Cs2HfO3 [Cmcm]
functional: HSE06
computed band gap: 5.38 eV

BiCdS2Br [C2/m]
functional: HSE06
computed band gap: 2.61 eV

Ca16LuBi31O64 [#8]
functional: r2SCAN+rVV10
computed band gap: 2.14 eV

KHo2CuSe4 [Cmcm]
functional: HSE06
remark: 4f levels left out
computed band gap: 1.72 eV

BaGa2GeS6 [#1]
functional: G0W0 with spin-orbit coupling
computed band gap: 4.38 eV
measured: BaGa2GeS6 (trigonal, R3): band gap = 3.23 eV

Zn3GaO3N [#156]
functional: r2SCAN
computed band gap: 1.38 eV

La5Bi4Te [#71]
functional: r2SCAN
computed band gap: 0.00 eV

LuBi2O4Cl [#123]
functional: HSE06
computed band gap: 2.46 eV

ZnScGaO4 [#74]
functional: HSE06
computed band gap: 4.48 eV

Bi2MoO6 [#12]
functional: HSE06
computed band gap: 2.51 eV
measured: Bi2MoO6 (orthorhombic, Pca21): band gap = 2.74 eV (powder, UV-vis diffuse reflectance)

BaBe3O4 [P-62c]
functional: an optimally tuned hybrid with spin-orbit coupling
computed band gap: 7.12 eV

Sr4Hf3TiO12 [#2]
functional: an optimally tuned hybrid with spin-orbit coupling
computed band gap: 5.09 eV

Ba3SrSb2O9 [#176]
functional: DD-r2SCANH with spin-orbit coupling
computed band gap: 6.63 eV

Hg2Mo2O7 [#2]
functional: HSE06
computed band gap: 3.39 eV

Cu16Mg7FeO32 [#1]
functional: HSE06
computed band gap: 1.11 eV

Sc2ZrN3 [#71]
functional: r2SCAN
computed band gap: 0.00 eV

Y(NO3)3 [P21/c]
functional: an optimally tuned hybrid with spin-orbit coupling
computed band gap: 7.50 eV

orthorhombic LaYO3 [#62]
functional: DD-r2SCANH with spin-orbit coupling
computed band gap: 7.33 eV

SiO2 [#12]
functional: HSE06
computed band gap: 7.45 eV
measured: SiO2 (phase not stated): band gap = 9.0 eV (indirect)

AgBiP2S6 [#2]
functional: HSE06
computed band gap: 1.91 eV
measured: band gap = 1.7 eV (powder, 295 K, diffuse reflectance)

Zr4GaP [#124]
functional: r2SCAN+rVV10
computed band gap: 0.00 eV

ordered Zr1.5Ti0.5Cu [#99]
functional: r2SCAN
computed band gap: 0.00 eV

Cd11Pt(CN2)12 [#12], NSP calculation
functional: B3LYP
computed band gap: 3.32 eV

CuIn12V3O28 [Imm2]
functional: HSE06
computed band gap: 1.22 eV